Computed values

Compound & Space group & Case & Method & Remark & Result & experiment \\
\hline
PbGeBr4 & C2/m & - & DFT-PBE & - & volume 31.3 Å³/atom & - \\
CoTiLa2O6 & #225 & - & DFT-PBEsol & - & DOS within ~0.2 eV of E_F 0.218 states/eV per atom; electron spin polarization in an energy window around E_F 99.48 %; maximum spin magnetic moment on a single atom 0.885 μB & CoTiLa2O6 (P21/c): ordered moment 2.88 μB (for Co, 1.5 K, neutron powder diffraction) \\
Al3VO6 & #146 & - & DFT-PBE & - & volume 9.2 Å³/atom & - \\
VTaN2 & #123 & - & DFT-PBE & not the ground state & magnetic moment per atom 0.28 Bohr magnetons per atom & - \\
monoclinic NbAlO4 & - & ε_[001] = -0.5%, uniaxial & DFT-PBE & - & average electron effective mass 1.28 m_e & - \\
Ta2ScLuSe8 & #8 & (010) plane strained biaxially by -1.5% & MACE-MPA-0+D3(BJ) (machine-learned potential) & - & strain energy 1.867 meV atom⁻¹; average in-plane stress (σ_xx + σ_yy)/2 (tensile > 0) -0.866 GPa & - \\
hexagonal La2O3 & P-3m1 & -0.8% biaxial strain in the (0001) plane & PET-OMAD-S (machine-learned potential) & doubtful: it relaxed to a cell whose proportions differ from the given one's by over 8% & volume 15.7 Å³/atom & unstrained La2O3 (Ia-3): volume 18.62 Å³/atom (diffraction) \\
TiSiO4 & #51 & - & SevenNet-l3i5 (machine-learned potential) & - & volume 20.9 Å³/atom & - \\
WGe2 & I4/mmm & +1% biaxial strain in the (100) plane & DFT (r2SCAN) & - & DOS within ~0.2 eV of E_F 0.228 states/eV per atom; Fermi-surface average of v_F 4.706 10⁵ m/s; strain energy 3.637 meV atom⁻¹; average in-plane stress (σ_xx + σ_yy)/2 (tensile > 0) 3.819 GPa & - \\
CrNb3Ti2N6 & #156 & ε_[11-20] = +2%, uniaxial & PET-OMat-S (machine-learned potential) & - & strain energy 3.308 meV atom⁻¹; uniaxial normal stress (compression negative) 5.186 GPa & - \\
ordered Hf0.5Zr0.5O2 & #7 & ε_[100] = +0.5%, uniaxial & MACE-MPA-0+D3(BJ) (machine-learned potential) & - & strain energy 0.183 meV atom⁻¹; uniaxial normal stress (compression negative) 0.996 GPa & - \\
WCuSr2O6 & #225 & - & DFT-PBEsol & - & formation energy from the elements -2.29 eV/atom & - \\
CdGePb2O4 & #107 & - & r2SCAN+rVV10 & - & volume 17.4 Å³/atom & - \\
Cd2SnF6 & #65 & - & PET-MAD-S 1.6 (machine-learned potential) & - & B_0 98 GPa & - \\
cubic perovskite TiMgO3 & - & pressure: 8 GPa & DFT (r2SCAN) & - & theoretical min. direct gap 3.160 eV & TiMgO3 (geikielite, R-3) at ambient pressure: band gap 3.7 eV \\
cubic CdTe & - & (001) plane strained biaxially by -1% & Stillinger-Weber (force field) & - & strain energy 1.357 meV atom⁻¹; average in-plane stress (σ_xx + σ_yy)/2 (tensile > 0) -0.645 GPa & - \\
Zr2PbSrO6 & #25 & - & MACE-MPA-0 (machine-learned potential) & without LO-TO splitting & top zone-centre optical mode 719 cm-1 & - \\
CuAg3Cl2Br2 & #166 & pressure: 3 GPa & DFT-PBEsol & doubtful: the gap is so narrow that the bands may be crossed or inverted & theoretical min. direct gap 0.023 eV & - \\
Ni3PdGeSi3 & #6 & - & DFT-PBEsol & - & DOS within ~0.2 eV of E_F 0.306 states/eV per atom & - \\
cubic perovskite PbBaO3 & - & - & DFT-PBE & - & volume 17.0 Å³/atom & PbBaO3 (C2/m): volume 15.47 Å³/atom (diffraction) \\
Hf4NbN5 & I4/mmm & - & WC & - & DOS within ~0.2 eV of E_F 0.288 states/eV per atom & - \\
HfBaN2 & #160 & (0001) plane strained biaxially by +1.2% & DFT-PBEsol & - & strain energy 3.242 meV atom⁻¹; average in-plane stress (σ_xx + σ_yy)/2 (tensile > 0) 2.239 GPa & - \\
stishovite (SiO2) & P42/mnm & - & DFT-PBEsol & - & volume 7.9 Å³/atom & volume 7.77 Å³/atom (300 K, diffraction) \\
Zn2Ni2OF6 & #227 & - & PBE+U & - & maximum spin magnetic moment on a single atom 1.830 μB & - \\
PtTe & #166 & (0001) plane strained biaxially by +2% & DFT (LDA) & - & volume 22.5 Å³/atom & unstrained PtTe (R-3m): volume 22.65 Å³/atom (diffraction) \\
fcc Ir & #225 & - & GFN1-xTB (tight binding) & - & volume 15.3 Å³/atom & volume 14.15 Å³/atom (diffraction) \\
stannite-type SnMnCu2S4 & - & (001) plane strained biaxially by +2.25% & DFT-PBEsol & - & unit-cell edge length a 5.550 Å; unit-cell edge length c 10.37 Å; theoretical density 4.459 g/cm^3; mean NN distance 2.324 Å; d_min(S–first shell) 2.294 Å; largest S–ligand distance in the first coordination shell 2.463 Å & unstrained SnMnCu2S4 (I-42m): a = 5.518, c = 10.807 Å (polycrystal); unstrained SnMnCu2S4 (tetragonal, I-42m): density 4.343 g/cm³ (X-ray density) \\
Mo4Ta2CN5 & #156 & - & r2SCAN+rVV10 & doubtful: it includes the strain energy of another functional's geometry & formation energy from the elements -0.67 eV/atom & - \\
Hg4SSeTe2 & P3m1 & - & DFT-PBEsol & - & volume 30.8 Å³/atom & - \\
PtHfSi & #216 & pressure: 16 GPa & DFT-PBE & - & theoretical band gap 1.39 eV & - \\
ordered Sn0.5Si4.5C & #143 & (0001) plane strained biaxially by -1% & HSE06@PBE & - & theoretical band gap 1.28 eV & - \\
L12 Zn3Nb & #221 & - & DFT-PBEsol & - & B_0 139 GPa & - \\